Computed values

Within r2SCAN shifted to the HSE06 gap, Ca₅NbN₄F₂ (Amm2, no. 38) is found to have a refractive index at long wavelengths of 2.44, an electronic permittivity of 5.98, a refractive index at 589 nm of 1.86, a birefringence at long wavelengths of 0.300, a birefringence at 589 nm of 1.164 and an onset of direct absorption at 1 per μm of 1.22 eV.

CaMn₅O₇ (calcium manganese oxide) (P2₁/m, no. 11) was studied in r2SCAN+U, where its elastic constant (C11) equals 215 GPa, its elastic constant (C12) equals 87.2 GPa, its elastic constant (C13) equals 82.7 GPa, its elastic constant (C22) equals 195 GPa, its elastic constant (C23) equals 100 GPa and its elastic constant (C33) equals 238 GPa.

AgMnO₄ (silver manganese oxide) (P2₁/c, no. 14) was studied in HSE06+SOC, where its undoped conductivity over relaxation time (best conducting, 600 K) equals 2.5e-05 ×10¹⁸ per Ω m s, its undoped conductivity over relaxation time (second, 600 K) equals 1.1e-05 ×10¹⁸ per Ω m s and its undoped conductivity over relaxation time (third, 600 K) equals 3.4e-06 ×10¹⁸ per Ω m s.

Gold-197 Mössbauer spectra of BaAuGe (barium gold germanide) (P6̄m2, no. 187) was studied in r²SCAN, where its quadrupole splitting (Au) equals 3.15 mm/s, its field gradient Vzz (Au) equals 29.7 ×10²¹ V/m² and its field gradient's asymmetry (Au) equals 0.00.

glassy Sb₁₇Se₃₆Te₄₇ was studied in r2SCAN with HSE06's shift, where its computed Tauc gap equals 0.903 eV and its refractive index at 1550 nm equals 3.787.

Li₃AgNp₂Se₆ (lithium silver neptunium selenide) (C2/m, no. 12) was studied in r²SCAN, where its mean Bader basin volume (Li) equals 4.1 Å³, its mean Bader basin volume (Ag) equals 20.4 Å³, its mean Bader basin volume (Np) equals 19.9 Å³ and its mean Bader basin volume (Se) equals 34.0 Å³.

CdGaSbS (R3m, no. 160) was studied in r2SCAN+rVV10, where its rms displacement along one axis at 0 K (Cd) equals 0.046 Å, its rms displacement along one axis at 0 K (Ga) equals 0.045 Å, its rms displacement along one axis at 0 K (Sb) equals 0.040 Å and its rms displacement along one axis at 0 K (S) equals 0.053 Å.

Within HSE, the O vacancy in CrO₃ (chromium oxide) (Ama2, no. 40) (Wyckoff position 4b at (0.25, 0.28, 0.13)) (remark: further charges may be stable) is found to have a transition level above valence band (+1/0) of 1.59 eV and a transition level below conduction band (+1/0) of 1.82 eV.

A N-on-O substitution in inverse perovskite Sr₃GeO (Pnma, no. 62) (at the defect's most favorable μ limit) was studied in r2SCAN+rVV10 with HSE06 band edges (remark: Its formation energy is below zero at every Fermi level, so either the crystal takes up this defect in bulk, or a competing phase that would limit it isn't listed), where its formation energy with Fermi level in mid gap equals -0.56 eV.

Hole transport in Bi₄GeTe₆S (P3̄m1, no. 164) was studied in r2SCAN+SOC (remark: The undoped crystal's own electrons and holes change the coefficient by 10 μV/K or more up to 10¹⁹ per cm³ at 300 K, up to 10²⁰ at 600 K and up to 10²⁰ at 900 K, and the second set's often at heavier doping and lower temperature too. Those values, of which some even have their sign reversed, hang on the gap, and on giving electrons and holes the same relaxation time. r2SCAN can close a real gap. HSE06 gives these bands a gap of 0.06 eV), where its Seebeck coefficient at 600 K (doping 1e+18 per cm³) equals -7 μV/K and its Seebeck coefficient at 600 K (doping 1e+19 per cm³) equals 46 μV/K.

The Zn self-interstitial in Zn₄BeS₅ (zinc beryllium sulfide) (I4̄m2, no. 119) (at the defect's most favorable μ limit) was studied in r2SCAN with HSE06 band edges (remark: further charges may be stable), where its formation energy with Fermi level in mid gap equals 2.07 eV.

a Bi₄Ge₃O₁₂(110)/cubic CdS(110) stack was studied in r2SCAN+rVV10, where its work of separation equals 0.51 J/m² and its interface dipole equals -0.12 eV.

Experimentally, Fe2CrSi (Fm-3m) has a saturation moment per atom of 0.525 μB (polycrystal, 5 K, SQUID magnetometry). Within r²SCAN, full-Heusler Fe₂CrSi is found to have a net magnetic moment of 0.0 μB/atom.

Within r2SCAN+SOC, MnNi₉Si₂ (manganese nickel silicide) (P4/mmm, no. 123) is found to have a magnetic anisotropy constant of -0.067 MJ/m³ and a magnetic anisotropy energy of -0.027 meV per magnetic atom.

K3Sr2NpSe6 (C2/m) was studied in r2SCAN+rVV10, where its electrons per atom (filled shells, K 3p) equals 6.0, its band centre from the valence band top (filled shells, K 3p) equals -13.03 eV, its electrons per atom (filled shells, Np 6d) equals 2.5, its electrons per atom (filled shells, Np 5f) equals 3.9, its band centre from the valence band top (filled shells, Np 5f) equals -0.85 eV and its electrons per atom (filled shells, Se 4p) equals 5.0.

Within r²SCAN, CaAl2SiN4 (Pmn21) (remark: signs depend on the cell's orientation) is found to have an ions' part of the Pockels coefficient (r33) of -0.28 pm/V.